At the GGA-PBEsol level, HfZr3S6Se2 (R-3m, No. 166) shows an atomic volume of 23.1 A^3/atom.
According to GGA-PBEsol, Rb2TeSeS4 (P1, No. 1) has an atomic volume of 30.4 A^3/atom.
According to r²SCAN, NiAs-type AlAs (P63/mmc) (-1% uniaxial strain along [0001]) has an atomic volume of 18.0 A^3/atom. Experiment gives unstrained AlAs (F-43m) a volume of 22.67 Å³/atom (diffraction).
According to r²SCAN, FrCs3H4O4 (P1, No. 1) (P1 order with 45% unlike pairs) has an atomic volume of 18.9 A^3/atom.
At the TM level, Ga2AlN2P (P3m1, No. 156) (remark: doubtful: the cell isn't fully relaxed) shows an atomic volume of 13.7 A^3/atom.
According to MS-B86bl, ErPdSb (F-43m, No. 216) has an atomic volume of 23.3 A^3/atom.
At the GGA-PBEsol level, CoNiPt6 (I4/mmm, No. 139) shows an atomic volume of 14.0 A^3/atom.
According to GGA-PBEsol, open-framework elemental silicon (Si24) (+0.8% uniaxial strain along [001]) has an atomic volume of 21.8 A^3/atom. Experiment gives unstrained Si (Fd-3m) a volume of 20.02 Å³/atom (300 K, diffraction).
According to rev-vdW-DF2, Na2Bi2O2SSe (P4mm, No. 99) has an atomic volume of 19.3 A^3/atom.
At the GGA-PBEsol level, BaCaSn2O6 (P4/mmm, No. 123) shows an atomic volume of 13.5 A^3/atom.
According to GGA-PBEsol, Na2AgBiS4 (I-4, No. 82) (remark: doubtful: it relaxed to a cell whose proportions differ from the given one's by over 8%) has an atomic volume of 27.0 A^3/atom.
At the SevenNet-0 (machine-learned potential) level, C15 ZrFe2 (-0.5% biaxial strain in the (001) plane) shows an atomic volume of 14.5 A^3/atom. As measured, unstrained ZrFe2 (Fd-3m) has a volume of 14.83 Å³/atom (diffraction).
According to SevenNet-0 (machine-learned potential), Sn3Ge4Si3 (Imm2, No. 44) has an atomic volume of 26.0 A^3/atom.
According to PET-OMat-S (machine-learned potential), Na3InCl6 (R3, No. 146) (at 1 GPa) has an atomic volume of 25.1 A^3/atom.
According to r²SCAN, NbVO5 (P4/nmm) (+1% uniaxial strain along [001]) has an atomic volume of 13.5 A^3/atom.
At the GGA-PBEsol level, La2YO2 (I4/mmm, No. 139) shows an atomic volume of 28.0 A^3/atom.
According to GGA-PBEsol, Ag2HgSnSe4 (Pmn21, No. 31) (+1% uniaxial strain along [001]) has an atomic volume of 27.4 A^3/atom. Measurements on unstrained Ag2HgSnSe4 (Pmn21) find a volume of 27.13 Å³/atom (diffraction).
According to r2SCAN+rVV10, LuClAt2 (R3m, No. 160) has an atomic volume of 35.1 A^3/atom.
According to AM05, Na2AlH5 (P4/mmm, No. 123) has an atomic volume of 12.4 A^3/atom.
According to GGA-PBEsol, CsBS2 (Immm) has an atomic volume of 25.3 A^3/atom.
According to GGA-PBEsol, Ca2AlGaN2 (Pmma, No. 51) has an atomic volume of 15.6 A^3/atom.
According to PET-OMAD-S+D3(BJ) (machine-learned potential), Sr2SnI6 (R-3m, No. 166) (at 3 GPa) has an atomic volume of 34.7 A^3/atom.
According to r²SCAN, Al7As3P4 (R3m, No. 160) has an atomic volume of 21.5 A^3/atom.
According to r²SCAN, K2MgCl2I2 (I4/mmm, No. 139) (at 0.5 GPa) has an atomic volume of 31.2 A^3/atom.
At the GGA-PBEsol level, SiC (P3m1) shows an atomic volume of 10.3 A^3/atom. As measured, SiC (R3m) has a volume of 10.33 Å³/atom (diffraction).
According to GGA-PBEsol, Pb2SnTiO6 (R3m, No. 160) has an atomic volume of 13.0 A^3/atom.
According to SevenNet-0 (machine-learned potential), Zr5CrN6 (C2/m, No. 12) (remark: not the ground state) has an atomic volume of 11.9 A^3/atom.
According to GGA-PBEsol, Cs2NaSmCl6 (Fm-3m) (at 2 GPa) has an atomic volume of 28.7 A^3/atom.
At the r2SCAN+D3(BJ) level, C10H14O4Pt (P-1, No. 2) (-0.8% biaxial strain in the (001) plane) shows an atomic volume of 9.0 A^3/atom. In experiments on unstrained C10H14O4Pt (P-1), the volume is 9.54 Å³/atom (200 K, diffraction).
At the GGA-PBEsol level, La4Ru4AlGa (C2) (-2.4% biaxial strain in the (100) plane) shows an atomic volume of 20.9 A^3/atom.
According to MACE-MPA-0 (machine-learned potential), Co4Fe3Pd (P-6m2, No. 187) has an atomic volume of 12.0 A^3/atom.
At the GGA-PBEsol level, Ti3Pt3Ge2Si (Imm2, No. 44) (-1.6% biaxial strain in the (001) plane) shows an atomic volume of 16.8 A^3/atom.